ordered NaIn₀.₅Ga₁.₅O₃, 2D form by PW91 (remark: doubtful) → valence band maximum below the vacuum level 4.39 eV
HfZrO4 [Pc], (010) surface, 5.1 Å film by GGA-PBEsol (remark: doubtful: it includes the strain energy of another functional's geometry) → surface energy per unit area 1.71 J/m^2
monoclinic RuNiGeSi [P2₁, monoclinic] by PET-OMat-S (machine-learned potential) → volume per atom 13.0 Å3/atom
C40 VSi2 [P6222], (0001) surface, 8.5 Å film by GGA-PBEsol → workfunction 4.20 eV [experimental value: VSi2 (P6422): work function = 4.63 eV (photoemission in ultrahigh vacuum)]
rhombohedral ordered Hf₀.₅Zr₀.₅C [R3̄m, rhombohedral] by GGA-PBEsol → unit-cell parameter a 3.282 Å, lattice parameter c 16.07 Å, ρ 9.761 g/cm3, average nearest-neighbor distance 2.317 Å, minimum nearest-neighbour distance 2.313 Å
monoclinic SbPO₄ [P2₁/m, monoclinic], point defect Sn(P), substitution level 1/4 by vdW-DF2 → calculated widest band gap in the vicinity of the Fermi level 1.731 eV, calculated ε(lowest unoccupied) − ε(highest occupied) 0.000 eV
monoclinic ordered In₀.₇₅Ga₀.₂₅Se₀.₇₅S₀.₂₅ [Pm, monoclinic] by DFT-LDA (remark: doubtful: it includes the strain energy of another functional's geometry) → ΔH_mix relative to In₃GaSe₄ (Pm) and In₃GaS₄ (Pm) -0.081 meV/atom
β-Li₃Sb by GGA-PBE → volume per atom 17.6 Å3/atom [experimental value: volume = 17.75 Å³/atom (diffraction)]
orthorhombic Ti₃CN₂ [Immm, orthorhombic], (010) facet, slab thickness = 8.5 Å by MACE-MPA-0 (machine-learned potential) → surface energy per unit area 1.67 J/m^2
monoclinic ScGa₃O₆ [Cm, monoclinic], neutral point defect V(O) (next to 2 Ga and 1 Sc), 30-atom supercell, elemental reference states by DFT-LDA (remark: doubtful: it includes the strain energy of another functional's geometry) → E_f 5.39 eV
CaH2O2 [P-3m1], sheet, 1 layer by HSE06@PBE → calculated direct band gap 5.337 eV
B20 CoSi [P2₁3, cubic] by GGA-PBEsol → volume per atom 10.5 Å3/atom
Nowotny–Juza LiZnAs by GGA-PBE → isotropic aggregate VP 4.839 km/s, aggregate shear-wave velocity VS 2.958 km/s, elastic Debye temperature θD 373.2 K
orthorhombic ordered Hf₀.₅Ti₀.₅Si₂ [Amm2, orthorhombic] by SevenNet-l3i5 (machine-learned potential) → lowest optical-branch frequency at the BZ center (negative for an imaginary mode) 125.3 1/cm
B27 TiSi, (001) facet, slab thickness = 9.9 Å by GGA-PBE → average DOS within approximately ±0.2 eV of the Fermi level 0.839 states/eV per atom
KCNS [Pbcm], (010) surface, 6.6 Å film by r²SCAN → valence band maximum below the vacuum level 6.39 eV
Ta2TiC3 [I4/mmm], Zr substituting for Ti, 1 in 5 by GGA-PBEsol → average DOS within approximately ±0.4 eV of the Fermi level 0.305 states/eV per atom
Bi₂Te₃, 2D form by PBE+D3(BJ) → electron affinity χ 4.33 eV
trigonal ordered Na₀.₅Li₂.₅Sb [P3m1, trigonal] by GGA-PBEsol → bulk modulus 28 GPa
face-centered cubic Rh, neutral point defect Hᵢ, 27-atom simulation cell by GGA-PBEsol → maximum host-atom displacement Δr_max 0.038 Å
3R-WS₂ [R3m, rhombohedral], 2D form, 1L by DFT-LDA → valence band maximum below the vacuum level 6.05 eV [experimental value: WS2 (R3m): ionisation energy = 5.74 eV (film, 1 layer)]
fcc Cu, (001) facet, slab thickness = 10.7 Å by GGA-PBEsol → workfunction 4.60 eV [experimental value: work function = 4.59 eV (fcc, single crystal, (001) face)]
orthorhombic Cs₂PbSnIBr₅ [Pmmm, orthorhombic] by GGA-PBEsol → volume per atom 40.8 Å3/atom
triclinic Zr₈CN₇ [P1̄, triclinic], neutral point defect V(Zr) (site 2 of 4), 32-atom simulation cell by GGA-PBE → average outward movement of the atoms coordinating the defect site 0.103 Å, maximum host-atom displacement Δr_max 0.108 Å